Calculations on InAl7N8 (space group P4/mmm) with MS2 yield a calculated minimum direct energy gap of 4.048 eV.
Calculations on Co₂CO (space group P-6m2, no. 187) (same cell size and shape as Cr₂CO) with PBEsol+U yield a magnetic moment per atom of 0.89 μB per atom.
Calculations on Sn4SeS3 (space group Pm-3m) with PBEsol yield a theoretical density of 5.538 g/cm³, a mean nearest-neighbour (NN) spacing of 2.899 Å, a lattice parameter a of 5.798 Å and a mean bond length between the Sn site and its 6 nearest neighbours of 2.899 Å.
Calculations on ZrAl₂Sn (space group Pmm2, no. 25) with PBEsol yield an enthalpy of formation of -0.23 eV/atom.
Calculations on hcp Li with optB88-vdW (remark: without LO-TO splitting) yield a highest phonon wavenumber at q = 0 (without LO–TO splitting) of 318 cm⁻¹.
Calculations on NbMo₂N₃ (space group P-6m2, no. 187) (+1% isotropic strain within the (10-10) plane) with PBEsol yield an average DOS within approximately ±0.4 eV of the Fermi level of 0.431 states/eV per atom, an E(ε) − E(0) of 4.210 meV per atom and a mean in-plane normal stress in the tension-positive convention of 6.996 GPa.
Experimentally, NbN (phase not stated) has a formation enthalpy of -236.4 kJ/mol (298.15 K). Calculations on anti-NiAs-type NbN (relaxed from P63/mmc polymorph 2) with SevenNet-l3i5 (machine-learned potential) yield an enthalpy of formation of -1.07 eV/atom.
Calculations on CaTaVO₆ (space group F-43m, no. 216) with PBEsol yield a theoretical density of 5.545 g/cm³, a mean nearest-neighbour (NN) spacing of 1.955 Å, a lattice parameter a of 7.610 Å and a mean bond length between the V site and its 6 nearest neighbours of 1.849 Å.
With PBE, we obtain for TaAs (space group Fm-3m, no. 225) a bulk modulus B0 of 156 GPa.
With PBE+D3(BJ), we obtain for Ga4SeS3 (space group P3m1) (+1.6% biaxial strain in the (0001) plane) a calculated minimum direct energy gap of 0.972 eV.
When In3Al2P5 (alloy, P63mc) is measured, the band gap is 2.23 eV (nanostructure, 300 K, photoluminescence). Calculations on In3Al2P5 (space group I-4m2) with PBEsol yield a calculated bandgap of 1.21 eV.
Experiment gives SiO2 (P43212) a volume of 14.36 Å³/atom (301 K, diffraction). Calculations on alpha-cristobalite SiO2 (space group P43212) with LDA yield a volume per atom of 14.1 A^3/atom.